GaAl2BP4 (space group #160), (0001) biaxial strain, ε = +1.2%
functional: r²SCAN
computed VBM–CBM gap: 1.12 eV

Cd3HgSn4S4 (space group Cm)
functional: HSE
computed VBM–CBM gap: 0.00 eV

In2Al2N3As (space group #25)
functional: HSE
computed VBM–CBM gap: 0.00 eV

ReB2-type RuB2 (space group P63/mmc)
functional: optB88-vdW
computed VBM–CBM gap: 0.00 eV
experiment: RuB2 (orthorhombic layered, puckered boron honeycomb, Pmmn): band gap = 0 eV (metallic, no gap)

tetragonal SiS2 (space group #122), (110) biaxial strain, ε = -0.8%
functional: M06
computed VBM–CBM gap: 5.01 eV

HgMoO4 (space group #15)
functional: DD-RSH-CAM
computed VBM–CBM gap: 4.52 eV

Ga2Al3P2Bi3 (space group #160), at the lattice parameters of Ga2Al3P2Sb3
functional: GGA-PBEsol
computed VBM–CBM gap: 0.00 eV

ordered Cs0.5K0.5AlPb (space group #99)
functional: HSE
computed VBM–CBM gap: 0.00 eV

CrMn2Ga (space group Fm-3m), +2.4% biaxial strain in the (001) plane, other dimensions held
functional: r2SCAN+SOC
computed VBM–CBM gap: 0.00 eV

α-V2O5 (space group #59), strained +2.25% in shear between [010] and [100]
functional: HSE
computed VBM–CBM gap: 3.42 eV
experiment: unstrained V2O5 (Pmmn): band gap = 2.1 eV

Ba2MnTeO6 (space group Fm-3m), +1.5% biaxial strain in the (001) plane
functional: GGA-PBEsol
remark: not the ground state
computed VBM–CBM gap: 0.00 eV

MgInAlO4 (space group #160), +3% [0001] uniaxial strain, lateral dimensions fixed
functional: PBEsol0
computed VBM–CBM gap: 4.71 eV

ordered Mg0.4Cd0.6Se0.2S0.8 (space group #8)
functional: SCAN+rVV10
computed VBM–CBM gap: 2.20 eV

WTi2TaC4 (space group #160), at the lattice parameters of WTi2VC4
functional: HSE
computed VBM–CBM gap: 0.00 eV

NaN3 (space group #140)
functional: HISS+SOC
computed VBM–CBM gap: 5.48 eV

Pb4ZnS3Se2 (space group #107)
functional: GGA-PBEsol
computed VBM–CBM gap: 0.21 eV

NbRh4Al5 (space group #123)
functional: HSE
computed VBM–CBM gap: 0.00 eV

Cr3Si-type Nb3Si, (001) biaxial strain, ε = +2%
functional: HSE
computed VBM–CBM gap: 0.00 eV
experiment: unstrained Nb3Si (Pm-3n): band gap = 0 eV (a metal, no gap)

MgZn4Se2Te3 (space group R3m)
functional: HSE
computed VBM–CBM gap: 1.64 eV

RuNiGaAl (space group Pmmm)
functional: r2SCAN+rVV10
computed VBM–CBM gap: 0.00 eV

ordered Al0.6Ga0.4As (space group #44)
functional: PBEsol+D3(BJ)
computed VBM–CBM gap: 1.31 eV

wurtzite BeO (space group #186)
functional: PBEsol+D3(BJ)
computed VBM–CBM gap: 7.45 eV
experiment: band gap = 10.6 eV

TiMoCN (space group #174), at the lattice parameters of ZrMoCN
functional: r²SCAN
computed VBM–CBM gap: 0.00 eV

HfSnSe2Te2 (space group #12), (100) biaxial strain, ε = +2%
functional: HSE06+D3(BJ)
computed VBM–CBM gap: 0.00 eV

InAl2NP2 (space group #8)
functional: HISS
computed VBM–CBM gap: 1.15 eV

tetragonal SrHfO3 (space group #140), (110) biaxial strain, ε = +1.5%
functional: LC-ωPBE
computed VBM–CBM gap: 11.10 eV
experiment: unstrained SrHfO3 (cubic perovskite, Pm-3m): band gap = 6.1 eV

Al4NAs2Sb (space group #121), 0.5 GPa
functional: mBJ
computed VBM–CBM gap: 1.36 eV

chalcopyrite CuGaSe2
functional: HSEsol
computed VBM–CBM gap: 1.41 eV
experiment: band gap = 1.67 eV (chalcopyrite, direct)

HfPd2 (space group #191)
functional: HISS
computed VBM–CBM gap: 0.00 eV

ordered Ta0.5Nb0.5V5 (space group #12)
functional: HSE
computed VBM–CBM gap: 0.00 eV

ordered SrS0.8Se0.2 (space group #12)
functional: MS0
computed VBM–CBM gap: 2.94 eV

vacancy-ordered double perovskite Cs2PbCl6 (space group #225), at the lattice parameters of Cs2GeCl6
functional: HSE
computed VBM–CBM gap: 2.73 eV